Calculated properties

formula & symmetry & system & method & remark & result & measured \\
\hline
PbMnO$_{4}$B & Pnma, No. 62 & - & r²SCAN+U & - & per-axis rms displacement of Pb atoms from equilibrium at 0 K 0.035 Å; per-axis rms displacement of Mn atoms from equilibrium at 0 K 0.039 Å; per-axis rms displacement of B atoms from equilibrium at 0 K 0.054 Å; per-axis rms displacement of O atoms from equilibrium at 0 K 0.058 Å & - \\
Y6MnSi2S14 & P3, trigonal & - & r²SCAN and PBEsol+U & - & static dielectric constant 17.4 & - \\
MgGeF$_{4}$ & C2, No. 5 & - & r²SCAN+rVV10 and r²SCAN & - & C11 47.9 GPa; C12 7.8 GPa; C13 13.4 GPa; C22 68.5 GPa; C23 23.8 GPa; C33 53.4 GPa & - \\
Er2NiAs2 & P63/mmc, hexagonal & - & DFT-HSE06 & - & ratio of a-axis electrical conductivity to relaxation time at 300 K without doping 100 ×10¹⁸ per Ω m s; ratio of a-axis electrical conductivity to relaxation time at 600 K without doping 110 ×10¹⁸ per Ω m s; ratio of a-axis electrical conductivity to relaxation time at 900 K without doping 120 ×10¹⁸ per Ω m s; undoped electrical conductivity over relaxation time along the c axis at 300 K 49 ×10¹⁸ per Ω m s; undoped electrical conductivity over relaxation time along the c axis at 600 K 47 ×10¹⁸ per Ω m s; undoped electrical conductivity over relaxation time along the c axis at 900 K 44 ×10¹⁸ per Ω m s & - \\
ordered Mg$_{0.5}$Cd$_{0.5}$Te & P3m1, No. 156 & - & DFT-r2SCAN & - & rms displacement of Mg along one axis at 0 K 6.4 pm; rms displacement of Mg along one axis at 300 K 14.6 pm; rms displacement of Cd along one axis at 0 K 4.9 pm; rms displacement of Cd along one axis at 300 K 15.7 pm; rms displacement of Te along one axis at 0 K 4.4 pm; rms displacement of Te along one axis at 300 K 13.5 pm & - \\
Cu$_{4}$CaAs$_{2}$ & R$\bar{3}$m, No. 166 & mobile holes (h⁺) & HSE06 with spin–orbit coupling & - & Seebeck coefficient α for a doping density of 1e+18/cm³ at 300 K -12 uV/K; Seebeck coefficient α for a doping density of 1e+19/cm³ at 300 K -12 uV/K; Seebeck coefficient α for a doping density of 1e+20/cm³ at 300 K -13 uV/K; Seebeck coefficient α for a doping density of 1e+21/cm³ at 300 K -12 uV/K & - \\
BiBaBSe$_{4}$ & P2$_{1}$/m, No. 11 & - & r²SCAN+rVV10 & has imaginary modes & phonon ω$_{min}$ (imaginary modes negative) -59 cm-1; phonon cut-off frequency ν$_{max}$ 585 cm-1; highest zone-center longitudinal optical phonon frequency 585 cm-1 & - \\
Bi$_{4}$Ni$_{4}$Zr$_{3}$ & I$\bar{4}$2m, No. 121 & at T = 300 K & DFT-r2SCAN & - & phonon frequency at 50% of cumulative κ$_{lat}$ (grain size 100 nm) 55 cm-1; phonon frequency at 90% of cumulative κ$_{lat}$ (grain size 100 nm) 113 cm-1 & - \\
rhombohedral gadolinium oxide fluoride & - & - & DFT-r2SCAN & - & heat of formation -4.11 eV atom⁻¹ & formation enthalpy -1201 kJ/mol (powder, 298 K, oxide melt drop solution calorimetry) \\
NaK$_{2}$BP$_{2}$ & C2/m, No. 12 & mobile holes (h⁺) & r²SCAN with spin–orbit coupling & - & Seebeck coefficient α for a doping density of 1e+18/cm³ at 900 K 733 uV/K; Seebeck coefficient α for a doping density of 1e+19/cm³ at 900 K 535 uV/K; Seebeck coefficient α for a doping density of 1e+20/cm³ at 900 K 337 uV/K; Seebeck coefficient α for a doping density of 1e+21/cm³ at 900 K 145 uV/K & - \\
Bi$_{3}$In$_{5}$ & I4/mcm, No. 140 & - & r²SCAN+rVV10 & - & pressure coefficient dω/dp of the highest optical phonon 5.8 cm-1/GPa; −∂ln ν/∂ln V for the topmost phonon mode 2.60; lowest mode gamma of vibrations at 50 cm-1 or higher 2.2; bulk modulus 47 GPa & - \\
Zn$_{2}$Ba$_{3}$As$_{4}$ & C2/m, No. 12 & mobile holes (h⁺) & r²SCAN with spin–orbit coupling & The undoped crystal's own electrons and holes change the coefficient by 10 μV/K or more up to 10²⁰ per cm³ at 300 K, up to 10²⁰ at 600 K and up to 10²⁰ at 900 K, and the second set's often at heavier doping and lower temperature too. Those values, of which some even have their sign reversed, hang on the overlap, and on giving electrons and holes the same relaxation time. r2SCAN can close a real gap. HSE06 gives these bands no gap & Seebeck coefficient α for a doping density of 1e+18/cm³ at 300 K -8 uV/K; Seebeck coefficient α for a doping density of 1e+19/cm³ at 300 K -4 uV/K; Seebeck coefficient α for a doping density of 1e+20/cm³ at 300 K 31 uV/K; Seebeck coefficient α for a doping density of 1e+21/cm³ at 300 K 10 uV/K & - \\
ordered MgTe$_{0.5}$Se$_{0.5}$ & P3m1, No. 156 & - & r²SCAN+rVV10 & - & Mg-projected mean phonon frequency 236 cm-1; Te-projected mean phonon frequency 97 cm-1; Se-projected mean phonon frequency 128 cm-1 & - \\
PtRh$_{2}$YB & P4/mmm, No. 123 & - & DFT-r2SCAN & - & per-axis rms displacement of Y atoms from equilibrium at 0 K 0.037 Å; per-axis rms displacement of Rh atoms from equilibrium at 0 K 0.036 Å; per-axis rms displacement of Pt atoms from equilibrium at 0 K 0.032 Å; per-axis rms displacement of B atoms from equilibrium at 0 K 0.058 Å & - \\
Bi$_{2}$LaLi$_{3}$ & P$\bar{3}$m1, No. 164 & - & DFT-r2SCAN & - & strongest infrared line wavenumber 178 cm-1; infrared intensity I$_{IR}$ of the strongest IR-active phonon 1039 km/mol; ΣI_IR 2394 km/mol; wavenumber of the highest-lying longitudinal polar phonon 349 cm-1 & - \\
antarcticite (CaCl$_{2}$·6H$_{2}$O) & - & - & r²SCAN+rVV10 and r²SCAN & - & Frohlich constant for electrons 3.17; e⁻ polaron binding energy 164 meV; polaron effective mass m*$_{p}$ (electron) 0.90 m₀; α$_{h}$ 8.30; mean LO phonon frequency ω$_{LO}$ 49 meV & - \\